First-principles data

1. hexagonal AlSrGe [P-6m2, #187]: DFT (r2SCAN) (remark: without LO-TO splitting) top optical phonon 362 cm-1
2. A15 V3Sn [Pm-3n], -2.4% uniaxial strain along [111]: BEEF-vdW volume 15 Å³/atom; vs observed: unstrained V3Sn (Pm-3n): volume = 14.99 Å³/atom (diffraction)
3. triclinic C6H8F4Hg2N2 [P-1, #2]: rVV10 shear modulus (Hill average) 8.85 GPa, Young's modulus (Hill average) 24.06 GPa, Poisson's ratio (Hill average) 0.359
4. cubic Au3Cr [Pm-3m, #221]: DFT-LDA bulk modulus 175 GPa
5. Cu3NbSe3Te [R3m]: DFT (PBEsol) mean electron mass 1.01 m_e
6. C12H24N2S2 [P-1], at 1.5 GPa: HSE06+D3(BJ) volume 8 Å³/atom
7. cubic Ni3Ti5 [Im-3m, #229]: DFT (PBEsol) lowest optical phonon at the zone centre (negative if imaginary) 35.04 cm⁻¹
8. tetragonal Ta2RuCu [P4/mmm, #123]: PET-OMat-S (machine-learned potential) bulk modulus 216 GPa
9. trigonal Al3In3P4As2 [P3m1, #156], (0001) in-plane biaxial strain of +3%, no out-of-plane cell relaxation: rSCAN calculated smallest direct gap 1.188 eV
10. orthorhombic Ni5PdIr [Imm2, #44]: DFT (PBEsol) net moment 0.5 μB/atom
11. rhombohedral CaSbS3 [R-3, #148]: rev-vdW-DF2 volume 26 Å³/atom
12. rhombohedral Pd2MnMg [R-3m, #166]: HSE12s volume 16 Å³/atom
13. H5AsCl2 [Imm2]: HSE06+D3(BJ) volume 19 Å³/atom
14. tetragonal silver gallium telluride [I-42d, #122]: DFT (r2SCAN) volume 31 Å³/atom; vs observed: volume = 29.51 Å³/atom (diffraction)
15. δ-AuSn [P63/mmc], +2% biaxial strain in the (0001) plane: PBEsol+D3(BJ) density of states within about 0.2 eV of the Fermi level 0.326 states/eV per atom, mean Fermi velocity 11.58 10⁵ m/s, energy relative to the unstrained cell 8.903 meV/atom, mean in-plane stress, positive in tension 3.399 GPa
16. NpRh2Ge2 [I4/mmm], +1.5% biaxial strain in the (110) plane, other dimensions held: CHGNet 0.3.0 (machine-learned potential) energy relative to the unstrained cell 6.213 meV/atom, mean in-plane stress, positive in tension 3.385 GPa
17. ZrTa3Ge2 [Fmm2]: DFT (r2SCAN) volume 17 Å³/atom
18. tetragonal Ca2TeSe2 [I4/mmm, #139]: MACE-MPA-0 (machine-learned potential) elastic constant C11 90.76 GPa, elastic constant C12 25.08 GPa, elastic constant C13 9.85 GPa, elastic constant C33 75.96 GPa, elastic constant C44 -37.86 GPa
19. orthorhombic Ta2NaKO6 [Amm2, #38], biaxially strained by +3% in the (001) plane: DFT (PBEsol) (remark: without LO-TO splitting) top optical phonon 754 cm-1
20. double perovskite YNaCs2Br6, biaxially strained by -0.8% in the (001) plane: PBE0@PBE calculated smallest direct gap 6.423 eV
21. tetragonal AlPb4Ca5 [P4/mmm, #123], at a pressure of 1 GPa: DFT (PBEsol) volume 27 Å³/atom
22. Mo5Cr3 [Cmmm]: MACE-MPA-0 (machine-learned potential) volume 14 Å³/atom
23. rhombohedral WNb2HfC3 [R3m, #160], at a pressure of 3 GPa: revTPSS density of states within about 0.2 eV of the Fermi level 0.409 states/eV per atom
24. monoclinic W6TaNb2 [C2/m, #12]: PET-OMat-S (machine-learned potential) (remark: without LO-TO splitting) top optical phonon 250 cm-1